Computed values

When AlGaSe$_{3}$ (Cmc2$_{1}$) is calculated with HSE06+D3(BJ), the computed band gap E$_{g}$ is 1.76 eV. When Co$_{2}$Nb (P6$_{3}$/mmc) (-1.5% uniaxial deformation along [0001]) is calculated with MS0, the net magnetic moment μ is 0.86 μ_B/atom. When C$_{3}$H$_{9}$ClSi (P2$_{1}$/m) is calculated with rVV10, the CBM effective mass is 0.53 m_e. We ran DFT (r2SCAN) on Ga$_{5}$Ni$_{2}$Sr (Immm) (remark: without LO-TO splitting) and found that its highest phonon wavenumber at q = 0 (without LO–TO splitting) is 317 cm⁻¹. We ran DFT (PBEsol) on Ag$_{2}$Cs$_{3}$I (P4/mmm) and found that its heat of formation is -0.43 eV per atom. We ran DFT (r2SCAN) on Au$_{2}$CuSb$_{4}$ (R$\bar{3}$m) and found that its theoretical density is 9.492 g/cm3, its ⟨d$_{NN}$⟩ is 2.764 angstrom, its a-axis lattice constant is 4.182 angstrom, its c lattice constant is 32.73 angstrom and its first-shell ⟨d⟩ at the Sb site is 3.180 angstrom. When Ta2SiGe (Pmmm) is calculated with DFT (PBEsol), the heat of formation is -0.20 eV per atom. When ordered RbTe$_{0.5}$Se$_{0.5}$S$_{2}$ (P1) (-2.4% uniaxial deformation along [001]) is calculated with hybrid DFT (HSE06), the a-axis lattice constant is 6.398 angstrom, the cell parameter along the b axis is 6.277 angstrom, the c lattice constant is 7.179 angstrom, the theoretical density is 3.238 g/cm3, the ⟨d$_{NN}$⟩ is 2.465 angstrom and the shortest center-to-vertex distance in the Te coordination polyhedron is 2.646 angstrom. We ran WC on ordered In$_{0.4}$Ga$_{0.6}$As (Imm2) ((001) plane strained biaxially by +2%) and found that its mean atomic volume is 25.9 Å3/atom. We ran SCAN on HfPbSe$_{3}$ (Amm2) and found that its energy at which optical absorption first reaches 10 per micrometre is 1.911 eV, its R(589 nm) is 45.57 %, its refractive index at a wavelength of 589 nm is 4.829, its extinction coefficient k at 589 nm is 1.228, its refractive index at a wavelength of 193 nm is 1.155 and its extinction coefficient k at 193 nm is 1.649. We ran DFT (PBEsol) on Cd$_{2}$O$_{4}$SnZn (P2/m) (at 16 GPa) and found that its electronic density of states near the Fermi level (within about 0.2 eV) is 0.123 states/eV per atom. We ran DFT (r2SCAN) on Cu$_{3}$Ga$_{5}$Ru (I$\bar{4}$m2) (at 20 GPa) and found that its relative volume variation is -12.10 %. We ran DFT-LDA on C$_{18}$H$_{12}$P$_{4}$ (P$\bar{1}$) (at 3 GPa) and found that its CBM effective mass is 0.46 m_e. We ran DFT (r2SCAN) on Bi$_{2}$Hf$_{3}$Sb (Cmcm) and found that its mean atomic volume is 24.0 Å3/atom. We ran hybrid DFT (HSE06) on Mg2Pb2SbPAs2 (P1) and found that its mean atomic volume is 29.8 Å3/atom. We ran SevenNet-l3i5 (machine-learned potential) on HgMn$_{5}$Se$_{3}$Te$_{3}$ (P3m1) and found that its isotropic shear modulus μ (Hill approximation) is 9.53 GPa, its VRH-averaged elastic modulus E is 26.42 GPa, its C$_{11}$ is 49.81 GPa, its C$_{12}$ is 33.15 GPa, its C$_{13}$ is 30.24 GPa and its C$_{33}$ is 60.61 GPa. When AgLaSrZn (Cm) is calculated with PET-MAD-S 1.6 (machine-learned potential), the heat of formation is -0.27 eV per atom. When Au$_{4}$Pd (Immm) is calculated with LDA (VWN), the electronic density of states near the Fermi level (within about 0.2 eV) is 0.354 states/eV per atom. We ran DFT (r2SCAN) on Al$_{2}$Co$_{5}$Zr (R$\bar{3}$m) (in the VCo$_{5}$Al$_{2}$ lattice) (remark: doubtful) and found that its net magnetic moment μ is 0.77 μ_B/atom. When N$_{5}$SnY$_{4}$ (I4/m) is calculated with DFT (PBEsol), the computed band gap E$_{g}$ is 0.00 eV. When Mo$_{5}$Ti$_{2}$ (C2/m) is calculated with DFT (r2SCAN), the heat of formation is -0.14 eV per atom. We ran HISS+SOC on GePtTi (P2$_{1}$/m) and found that its mean atomic volume is 15.3 Å3/atom. When CrO$_{2}$ (R3m) (in the MoO$_{2}$ lattice) is calculated with vdW-DF-cx (remark: doubtful: the result may have an error that comes from the set-up or the analysis), the compression modulus is 30 GPa. Measurements on CrO2 (P42/mnm) find a bulk modulus of 235 GPa (powder, high-pressure X-ray diffraction). When RuCo5Cu2 (Immm) is calculated with DFT (r2SCAN), the electronic density of states near the Fermi level (within about 0.2 eV) is 0.757 states/eV per atom, the spin polarisation of the electronic states near the Fermi level is -50.96 % and the maximum atom-resolved spin moment is 1.968 Bohr magnetons. When C2ZnN2 (I-42d) (at 12 GPa) is calculated with HSE06+D3, the mean atomic volume is 12.6 Å3/atom. When Al$_{3}$MnNi$_{2}$ (P4/mmm) is calculated with hybrid DFT (HSE06) (remark: doubtful: the cell isn't fully relaxed), the electronic density of states near the Fermi level (within about 0.4 eV) is 0.315 states/eV per atom, the spin polarisation of the electronic states near the Fermi level is 0.90 % and the maximum atom-resolved spin moment is 3.989 Bohr magnetons. When P$_{6}$Ti$_{5}$ (Cmmm) is calculated with DFT (r2SCAN), the theoretical density is 4.047 g/cm3, the ⟨d$_{NN}$⟩ is 2.410 angstrom, the a-axis lattice constant is 3.410 angstrom, the cell parameter along the b axis is 29.98 angstrom, the c lattice constant is 3.413 angstrom and the first-shell ⟨d⟩ at the P site is 2.422 angstrom. We ran SevenNet-0 (machine-learned potential) on In$_{3}$Ti$_{5}$ (P6$_{3}$/mcm) and found that its mean atomic volume is 19.3 Å3/atom. When ordered Cu$_{2}$ZnSi$_{0.5}$Ge$_{0.5}$Se$_{2}$Te$_{2}$ (Amm2) (in the Cu$_{4}$Zn$_{2}$SiGeS$_{4}$Te$_{4}$ lattice) is calculated with DFT (r2SCAN), the ⟨d$_{NN}$⟩ is 2.386 angstrom and the ⟨d⟩ from the Se site to its 4 NNs is 2.374 angstrom. When ordered Hf$_{0.5}$Zr$_{1.5}$PbAs (P3m1) (in the HfZr$_{3}$Sb$_{2}$As$_{2}$ lattice) is calculated with SevenNet-0 (machine-learned potential), the compression modulus is 114 GPa. We ran optB88-vdW on LaS$_{2}$Tl (R$\bar{3}$m) (in the LaTlSe$_{2}$ lattice) and found that its compression modulus is 27 GPa. We ran HSE06+D3(BJ) on PbH3BrClF (Pnma) (at 1 GPa) and found that its mean atomic volume is 18.4 Å3/atom.